First-principles data

Q: What does r²SCAN+D3(BJ) give for Hf₂Pt₂AlSb (space group I-42d, No. 122)?
A: The mean atomic volume is 20.2 Å³/atom.

Measurements on Sb2Se3 (Pnma) find a highest zone-centre phonon of 213.3 cm⁻¹ (orthorhombic Pbnm, single crystal, Raman spectroscopy).
Task: estimate the r²SCAN+rVV10 result for orthorhombic Sb2Se3 (space group Pnma) (remark: without LO-TO splitting).
Answer: ω_max(Γ) 230 cm-1

Q: What does PET-MAD-S 1.6 (machine-learned potential) give for ordered Cd₀.₅Zn₀.₅SiAs₂ (space group I-4, No. 82) (biaxially strained by -1% in the (100) plane)?
A: The mean atomic volume is 22.5 Å³/atom.

Q: What does PET-MAD-S 1.6+D3(BJ) (machine-learned potential) give for YFI₂ (space group P6₃/mmc, No. 194)?
A: The ΔH_f is -2.77 eV/atom.

Task: estimate the B1WC result for Rb₄HCl₂Br (space group P2/m, No. 10) (-1% uniaxial strain parallel to [100]).
Answer: computed E_g 4.64 eV

Task: estimate the DFT-HSE06 result for BaPtP₂ (space group P2/m, No. 10).
Answer: computed E_g 0.00 eV

Task: estimate the SevenNet-l3i5+D3(BJ) (machine-learned potential) result for BeZnGe2As4 (space group I-4) (-1% uniaxial strain along [110]) (remark: without LO-TO splitting).
Answer: ω_max(Γ) 521 cm-1

Task: estimate the DFT-r2SCAN result for Y₂AgGe (space group Amm2, No. 38).
Answer: computed E_g 0.00 eV

Q: What does HSE12s give for ordered Ga₀.₂₅In₀.₇₅As (space group P-3m1, No. 164)?
A: The mean atomic volume is 22.1 Å³/atom.

Q: What does DFT-HSE06 give for NiGa₂Se₄ (space group P-42m, No. 111)?
A: The magnetic moment is 0.29 μ_B/atom.

When Al2O3 (hexagonal, R-3c) at ambient pressure is measured, the thermal conductivity is 30 W/(m K).
Q: What does DFT-PBEsol give for θ-Al₂O₃ (P = 1.5 GPa)?
A: The softest optical mode frequency at q = 0 (negative if unstable) is 186.7 cm-1, the average lattice thermal conductivity at 300 K is 36.73 W/m·K and the κ_l,avg (300 K, no isotope scattering) is 36.79 W/m·K.

Q: What does DFT-HSE06 give for K₂BaMo₂O₈ (space group R-3m, No. 166)?
A: The computed E_g is 6.16 eV.